{"compound": "GaAl3N4", "space_group": "Cm", "method": "GGA-PBE", "lattice constant a [Å]": 11.53, "lattice constant b [Å]": 3.150, "lattice constant c [Å]": 10.91, "density [g/cm³]": 3.932, "mean distance to the nearest neighbour [Å]": 1.909, "β of the conventional cell [°]": 118.2}
{"compound": "rock-salt PbSe", "system": "(001)-oriented surface, 15.4 Å thick", "method": "r²SCAN", "electron affinity [eV]": 3.61, "lab value": "PbSe (Fm-3m): electron affinity = 4.2 eV"}
{"compound": "Sb2SSeTe", "space_group": "R3m", "system": "sheet, 1 layer", "method": "HSE03", "remark": "doubtful", "electron affinity [eV]": 4.53}
{"compound": "wurtzite InN", "space_group": "P63mc, hexagonal", "system": "(11-20)-oriented surface, 9.0 Å thick", "method": "GGA-PBE", "electron affinity [eV]": 4.95, "lab value": "InN (P63mc): electron affinity = 5.8 eV (approximate)"}
{"compound": "Sc3Y2InAl3N9", "space_group": "P31m, trigonal", "method": "PET-OMAD-S (machine-learned potential)", "transverse speed of sound in a polycrystal [km/s]": 4.871, "elastic Debye temperature [K]": 722.8}
{"compound": "ZrO2", "system": "(010)-oriented slab, thickness ~8 Å, Hf replacing the outermost Zr atoms", "method": "r²SCAN", "ionization potential [eV]": 4.02}
{"compound": "VTaC2", "space_group": "P4/mmm", "method": "PET-OMAD-S (machine-learned potential)", "remark": "without LO-TO splitting", "highest zone-center phonon frequency [cm⁻¹]": 694}
{"compound": "Ga3NPAs", "space_group": "Cm", "method": "TPSS", "density of states within about 0.4 eV of the Fermi level [states/eV per atom]": 0.028}
{"compound": "ScInGa2O6", "space_group": "R3, rhombohedral", "system": "neutral Sc vacancy defect (Vac_{Sc}), periodic cell with 40 atoms", "method": "DFT-LDA", "net spin moment of the cell [μB]": 3, "largest spin moment on one atom [μB]": 0.471}
{"compound": "KHgAs", "space_group": "P63/mmc, hexagonal", "system": "Al on the Hg site (Al_{Hg}), sublattice concentration 1/8", "method": "r²SCAN", "lattice constant a [Å]": 4.553, "lattice constant c [Å]": 9.954, "mean distance from the doped site to its 3 nearest neighbours [Å]": 2.463, "change in volume per atom [%]": -0.317}
{"compound": "ordered KCl0.5Br0.5", "space_group": "P4/mmm, tetragonal", "method": "GGA-PBE", "formation energy [eV per atom]": -1.90}
{"compound": "Ag3Cd", "space_group": "P63/mmc, hexagonal", "system": "neutral Cd vacancy defect (Vac_{Cd}), Ag-rich environment, 24 atoms per supercell", "method": "r²SCAN", "formation energy [eV]": 0.75}
{"compound": "β-PbF2", "method": "GGA-PBEsol", "volume [Å³ per atom]": 17.1, "lab value": "volume = 17.46 Å³/atom (diffraction)"}
{"compound": "W2C", "space_group": "P-31m, trigonal", "system": "N on the C site (N_{C}) (site 1 of 2), sublattice concentration 1/9", "method": "GGA-PBE", "lattice constant a [Å]": 5.244, "lattice constant c [Å]": 4.776, "mean distance from the doped site to its 6 nearest neighbours [Å]": 2.107, "change in volume per atom [%]": -0.181}
{"compound": "HfTa2ZrSi4", "space_group": "Pmm2, orthorhombic", "system": "neutral Ta-on-Zr antisite (Ta_{Zr}), periodic cell with 32 atoms", "method": "r²SCAN", "density of states within about 0.4 eV of the Fermi level [states/eV per atom]": 0.422}
{"compound": "hcp Ni", "space_group": "P63/mmc, hexagonal", "system": "(10-10)-oriented surface, 12.7 Å thick", "method": "GGA-PBEsol", "surface energy [J/m²]": 2.36, "lab value": "Ni (Fm-3m): mean surface energy = 1.86 J/m²"}